Simulation summary

At the r²SCAN level, Ge1 Ni3 Pd1 Si3 (space group No. 146) (+1% strain applied along the [11-20] axis) shows a volume of 12.4 Å³ per atom.
According to PBE0, CsLiWO4 (space group I-4) has a volume of 22.3 Å³ per atom.
At the r²SCAN level, Mn1 O6 Ru1 Sr2 (space group No. 127) shows a volume of 11.8 Å³ per atom.
At the PBEsol level, Ti2C (space group P-3m1) shows a volume of 12.9 Å³ per atom.
According to GAM, Al3 Ti5 (space group No. 140) has a volume of 16.5 Å³ per atom.
According to SCAN, hcp elemental tantalum (space group No. 194) has a volume of 18.1 Å³ per atom. In the lab, Ta (P-421m) shows a volume of 18.44 Å³/atom (295 K, diffraction).
At the LDA level, C18H10F6 (space group P-1) (at 6 GPa) shows a volume of 7.7 Å³ per atom. Experimentally, C18H10F6 (P-1) at ambient pressure has a volume of 10.45 Å³/atom (183 K, diffraction).
At the PBEsol level, ordered CGe0.5Si0.5 (space group No. 160) shows a volume of 11.6 Å³ per atom.